* AgAl2Ni (R3m): PET-OMat-S (machine-learned potential) (remark: without LO-TO splitting) highest optical phonon frequency at Γ 346 1/cm
* InAl5N3As3 (P3m1): PET-OMAD-S (machine-learned potential) (remark: without LO-TO splitting) highest optical phonon frequency at Γ 673 1/cm
* Ag3Au3Sn2 (Pm): PET-OMat-S (machine-learned potential) (remark: without LO-TO splitting) highest optical phonon frequency at Γ 131 1/cm
* RhCu3Al8 (C2): SevenNet-0 (machine-learned potential) (remark: without LO-TO splitting) highest optical phonon frequency at Γ 298 1/cm
* BiLi3S3 (R3c), with the lattice vectors of Li3BiSe3: DFT-PBEsol (remark: without LO-TO splitting) highest optical phonon frequency at Γ 370 1/cm
* rutile O2Ru, under 9 GPa pressure: WC (remark: without LO-TO splitting) highest optical phonon frequency at Γ 769 1/cm [lab value: O2Ru (rutile, P42/mnm) at ambient pressure: highest zone-centre phonon = 716 cm⁻¹ (single crystal, B2g, highest of Raman-active modes only, Raman scattering)]
* EuN2Si (P3m1): PET-OMat-S (machine-learned potential) (remark: without LO-TO splitting) highest optical phonon frequency at Γ 979 1/cm
* ordered Si0.5Ge0.5 (Pmma), uniaxially strained by +3.6% along [001]: GFN1-xTB (tight binding) (remark: without LO-TO splitting) highest optical phonon frequency at Γ 417 1/cm [lab value: Si0.5Ge0.5 (diamond-type random alloy, Fd-3m): highest zone-centre phonon = 490 cm⁻¹ (film, 300 K, Raman scattering)]